NiZnInSb [P3m1, no. 156] by GGA-PBE -> lattice constant a 4.242 Å, lattice constant c 5.082 Å, density 7.560 g/cm³, mean distance to the nearest neighbour 2.601 Å, shortest distance from In to its first shell of neighbours 2.679 Å, longest distance from In to its first shell of neighbours 2.852 Å
TaSbO₅ [I4mm, no. 107] by GGA-PBEsol -> calculated band gap 1.4 eV
InGa₃Al₂N₆ [Cm, no. 8], -1.5% (001) biaxial strain by GGA-PBE -> electron effective mass 0.19 electron masses
Mg2TiGeO6 [R3], +0.8% uniaxial strain along [0001] by GGA-PBEsol -> mean transverse strain -0.154 %
Mn3Ir [P63/mmc], +0.8% biaxial strain in the (10-10) plane by GGA-PBE -> calculated band gap 0.0 eV; vs expt.: unstrained Mn3Ir (L12 (AuCu3 type), Pm-3m): band gap = 0 eV (metallic, no gap)
B2PN [P-4m2] by PET-OMAD-S (machine-learned potential) -> lowest optical phonon at the zone centre (negative if imaginary) 399.1 cm⁻¹
SnSi2O6 [C222], at 3 GPa by r²SCAN -> calculated smallest direct gap 3.974 eV
alpha-lead monoxide [P4/nmm, no. 129] by r²SCAN+D3(BJ) (remark: doubtful) -> hole mass (harmonic mean over directions) 2.425 m_e
SnPbSi₂P₂As₂ [Cm, no. 8] by PET-MAD-S 1.6 (machine-learned potential) (remark: doubtful: it relaxed to a cell whose proportions differ from the given one's by over 8%) -> volume 21 Å³ per atom
NbV₂MoS₆ [R3, no. 146], +1% (0001) biaxial strain by GGA-PBE -> magnetic moment 0.1 μB per atom
rock-salt CrN [Fm-3m] by GGA-PBEsol (remark: not the ground state) -> density of states within about 0.2 eV of the Fermi level 1.162 states/eV per atom, mean Fermi velocity 2.500 10⁵ m/s, spin polarisation near the Fermi level 55.75 %, shear modulus (Hill average) 97.50 GPa, Young's modulus (Hill average) 251.8 GPa, elastic constant C11 432.3 GPa; vs expt.: Young's modulus = 400 GPa (B1-NaCl); CrN (Fm-3m): C11 = 540 GPa (film, X-ray diffraction strain analysis of a polycrystalline coating)
boron arsenide [P6₃/mmc, no. 194], uniaxial strain ε = +4.5% along [11-20] by LDA -> volume 18 Å³ per atom; vs expt.: unstrained BAs (F-43m): volume = 13.63 Å³/atom (diffraction)
Rh6PbGe [P-6m2] by GGA-PBE -> density of states within about 0.2 eV of the Fermi level 0.848 states/eV per atom
Mg₅In₂ [C2/m, no. 12], +3% biaxial strain in (100), no Poisson relaxation by GGA-PBEsol -> density of states within about 0.4 eV of the Fermi level 0.380 states/eV per atom, mean in-plane stress, positive in tension 2.583 GPa
PdPtSe₂S₂, ultrathin sheet, uniaxial ε = +1.5% along the shortest lattice translation by SCAN -> electron affinity 4.2 eV
Hg₂STe [P3m1, no. 156], uniaxial strain ε = -1% along [0001] by GGA-PBEsol -> volume 30 Å³ per atom
In3GaAs2Sb2 [P-4m2], +1.5% biaxial strain in the (001) plane, other dimensions held by GGA-PBE -> mean distance to the nearest neighbour 2.728 Å, shortest distance from As to its first shell of neighbours 2.726 Å, longest distance from As to its first shell of neighbours 2.726 Å
Y₂ScInN₄ [Pmmm, no. 47] by LDA -> calculated smallest direct gap 0.553 eV
hafnium titanate [P2/c, no. 13], uniaxial strain ε = +0.5% along [001] by GGA-PBE (remark: doubtful: the differences between the cells may be largely numerical noise or rounding) -> electron effective mass 3.31 electron masses
ScAlN₂ [P3m1, no. 156] by GGA-PBE -> volume 10 Å³ per atom
MgSn₃O₄ [P4mm, no. 99], external pressure of 1.5 GPa by LDA (VWN) -> calculated smallest direct gap 1.825 eV
BaPb₃S₂Se₂ [R-3m, no. 166] by PET-OMAD-S (machine-learned potential) -> volume 29 Å³ per atom
ZrSiO4 [F-43m] by B3LYP -> calculated smallest direct gap 6.647 eV
Ir₃Te₅Se [Cm, no. 8], +0.8% (010) biaxial strain by GGA-PBE -> density of states within about 0.2 eV of the Fermi level 0.202 states/eV per atom, energy relative to the unstrained cell 1.643 meV/atom, mean in-plane stress, positive in tension 1.378 GPa